Calculated properties

| formula | symmetry | system | theory | remark | result | measured |
|---|---|---|---|---|---|---|
| tin diselenide | - | Br substituting for Se in a sheet, dopant: Br, 7.14% | PBE | doubtful | net spin magnetization integrated over the cell 0.351 Bohr magnetons; maximum atom-resolved spin moment 0.014 Bohr magnetons | - |
| Sb₂OTe₂ | C2/m, No. 12 | sheet, 1-layer-thick film | PBE+D3(BJ) | - | theoretical minimum direct band gap 0.901 eV | - |
| hexagonal-diamond germanium(112̄0) surface | P6₃/mmc, No. 194 | 16.2 Å slab, dangling bonds saturated with H | PBE | - | conduction band minimum below the vacuum level 3.72 eV | - |
| ZnCd₂Hg₃S₃Te₃ | Cm, No. 8 | neutral antisite Te on the Hg sublattice (site 2 of 2), simulation box of 36 atoms | PBEsol | - | theoretical electronic gap between occupied and empty levels 0.000 eV | - |
| Sc5Si3 | P63/mcm | neutral Sc vacancy (8-fold site), 32-atom cell, Sc-rich | PBE | doubtful: it includes the strain energy of another functional's geometry | energy of formation 2.65 eV | - |
| HZO(0 1 0) surface | Pc, No. 7 | film 5.0 angstroms in thickness | LDA | - | mean distance to the closest neighbouring atom 1.990 angstrom; slab thickness between the outermost nuclei 4.148 angstrom; shortest interatomic distance 1.941 angstrom | - |
| MoCoSi(1 0 0) surface | Pnma, No. 62 | film 9.1 angstroms in thickness | PBE | - | electron work function 4.78 eV | - |
| Pt₃PdBi₃Sb₅ | P1, No. 1 | - | PBE | - | volumetric mass density 10.84 g/cm^3; mean distance to the closest neighbouring atom 2.732 angstrom; unit-cell edge length a 6.656 angstrom; lattice constant b 6.658 angstrom; c 6.664 angstrom; mean nearest-neighbour (NN) distance of bismuth for a coordination number of 4 2.855 angstrom | - |
| AgInSn | Amm2 | (010) surface, 8.7 Å film | PBEsol | - | electron work function 4.21 eV | - |
| AlPO4 | P21 | - | PBE | - | atomic volume 16.2 Å³/atom | AlPO4 (P3121): volume 12.86 Å³/atom (diffraction) |
| 4H-tin disulfide | - | sheet, 1-layer-thick film | PBE+D3(BJ) | - | theoretical band gap Eg 1.57 eV | bulk SnS2 (4-layer polytype, P63mc): band gap 2.22 eV (optical absorption) |
| CdZnTe₂ | R3m, No. 160 | neutral Cd-site vacancy, simulation box of 28 atoms | PBE | doubtful: the moment doesn't fit the electron count, so bands are partly filled on this k-mesh | theoretical largest gap near EF 0.725 eV; theoretical electronic gap between occupied and empty levels 0.000 eV | - |
| zinc-blende mercury sulfide(1 1 0) surface | - | film 8.3 angstroms in thickness | PBEsol+D3(BJ) | - | surface energy σ 0.52 J/m2 | - |
| In₆PAs₃Sb₂ | P3m1, No. 156 | neutral antisite P on the As sublattice (site 3 of 3), simulation box of 36 atoms | PBE+D3(BJ) | - | theoretical electronic gap between occupied and empty levels 0.000 eV | - |
| A15 Nb₃In | - | neutral antisite In on the Nb sublattice, simulation box of 32 atoms | PBEsol | - | DOS near EF (about ±0.4 eV) 1.049 states/eV per atom | - |
| VPd₃Ni₂Si₃ | Amm2, No. 38 | - | PBEsol | - | unit-cell edge length a 3.598 angstrom; lattice constant b 10.38 angstrom; c 6.239 angstrom; volumetric mass density 8.152 g/cm^3; mean distance to the closest neighbouring atom 2.381 angstrom; mean nearest-neighbour (NN) distance of silicon for a coordination number of 9 2.473 angstrom | - |
| Cd₂TeSe | P4̄m2, No. 115 | - | r2SCAN | - | atomic volume 31.9 Å³/atom | - |
| chromium tribromide | R3̄, No. 148 | sheet, layer count 2 | rev-vdW-DF2 | doubtful | effective mass of electrons 4.50 m_0 | - |
| α-hafnium(0001) surface | - | film 12.6 angstroms in thickness | PBEsol | - | DOS near EF (about ±0.2 eV) 1.147 states/eV per atom | - |
| rock-salt ZrC | Fm-3m | - | LAK | - | DOS near EF (about ±0.4 eV) 0.126 states/eV per atom | - |
| thortveitite-type cadmium pyroarsenate(1 1 0) surface | - | film 11.1 angstroms in thickness | PBE0@PBE | - | conduction band minimum below the vacuum level 4.72 eV | - |
| Al2TaNbO8 | Cm | - | WC | doubtful | effective mass of electrons 2.73 m_0 | - |
| Sn2Si5 | R3m | - | r2SCAN | - | unit-cell edge length a 4.077 angstrom; c 70.20 angstrom | - |
| Si2CGe | P-4m2 | - | optB88-vdW | doubtful: it includes the strain energy of another functional's geometry | enthalpy of formation 0.27 eV per atom | - |